{"formula": "hexagonal Y2MnCoO6", "sg": "#187", "xc": "DFT-PBEsol", "remark": "not the ground state", "net magnetic moment [μB/atom]": 0.56}
{"formula": "SrFe2Si2O8", "sg": "P-3", "xc": "PBE+U", "net magnetic moment [μB/atom]": 0.00}
{"formula": "cubic CoMgCr4O8", "sg": "#216", "xc": "WC", "remark": "not the ground state", "net magnetic moment [μB/atom]": 0.83}
{"formula": "NaMnTaO5", "sg": "C2/c", "xc": "PBE+U", "net magnetic moment [μB/atom]": 0.38}
{"formula": "tetragonal EuZn2Ge2", "sg": "#129", "xc": "PBE+U", "net magnetic moment [μB/atom]": 0.00, "expt.": "EuZn2Ge2 (I4/mmm): saturation moment per atom 1.32 μB (powder, in a saturating field, 2 K, magnetization at 5.5 T)"}
{"formula": "ZnCr2O4", "sg": "Fd-3m", "case": "+2.4% biaxial strain in the (001) plane", "xc": "r²SCANh", "remark": "not the ground state", "net magnetic moment [μB/atom]": 0.86}
{"formula": "FePt2Ni", "sg": "P4/mmm", "case": "+1.5% shear strain between [100] and [001]", "xc": "DFT (LDA)", "net magnetic moment [μB/atom]": 1.14}
{"formula": "orthorhombic CoPd3B2", "sg": "#42", "xc": "optB86b-vdW", "net magnetic moment [μB/atom]": 0.17}